Calculated properties

formula; symmetry; case; functional; remark; result; measured
Ga2PAs; Pmc21; neutral As vacancy (site 1 of 2), 32-atom cell; HSE06; -; calculated largest eigenvalue gap in the neighborhood of the Fermi level 0.496 eV; undoped Ga2PAs (alloy, F-43m): band gap = 2.0 eV (300 K)
orthorhombic manganese germanium nitride; -; Sb_{Ge} center, 1 in 8; r2SCAN+rVV10; doubtful: the run may have ended in a false, metastable or unconverged electronic or spin state; "calculated largest eigenvalue gap in the neighborhood of the Fermi level 0.671 eV; calculated energy gap between occupied and unoccupied states 0.000 eV"; undoped MnGeN2 (Pna21): band gap = 2.5 eV (powder, diffuse reflectance)
HfZr2Pt4Sb4; I-42m; V_{Sb}^{×} center (4-fold site), 33-atom cell; HSE06; -; "calculated largest eigenvalue gap in the neighborhood of the Fermi level 0.214 eV; calculated energy gap between occupied and unoccupied states 0.000 eV"; -
SrCaO2; P4/mmm; -; M06-2X; -; "calculated largest eigenvalue gap in the neighborhood of the Fermi level 7.726 eV; calculated energy gap between occupied and unoccupied states 7.726 eV"; -